{"formula": "Sr2SnO4", "sg": "P42/ncm", "case": "-1% uniaxial strain along [001]", "xc": "HSE06 hybrid DFT", "average volume per atom [Å^3/atom]": 14.9}
{"formula": "NbZrW2C4", "sg": "P2/m, No. 10", "xc": "DFT (PBEsol)", "average volume per atom [Å^3/atom]": 10.9}
{"formula": "fcc argon", "sg": "Fm-3m, No. 225", "case": "-0.8% isotropic strain within the (111) plane", "xc": "PET-OMat-S+D3(BJ) (machine-learned potential)", "average volume per atom [Å^3/atom]": 38.6}
{"formula": "SeOCl2", "sg": "P21/m", "case": "at 2 GPa", "xc": "rev-vdW-DF2", "average volume per atom [Å^3/atom]": 21.1}
{"formula": "Pd2CuIn", "sg": "P4/mmm, No. 123", "case": "-2% isotropic strain within the (110) plane", "xc": "PET-OMat-S (machine-learned potential)", "average volume per atom [Å^3/atom]": 15.4}
{"formula": "hafnium silicate", "sg": "Cmmm, No. 65", "xc": "DFT (PBEsol)", "average volume per atom [Å^3/atom]": 10.1, "observed": "HfSiO4 (I41/amd): volume = 10.73 Å³/atom (diffraction)"}
{"formula": "Al4MnPd5", "sg": "P4/mmm, No. 123", "xc": "DFT (PBEsol)", "remark": "not the ground state", "average volume per atom [Å^3/atom]": 14.1}
{"formula": "SrMoW5S8", "sg": "P1, No. 1", "xc": "PET-MAD-S 1.6 (machine-learned potential)", "average volume per atom [Å^3/atom]": 19.3}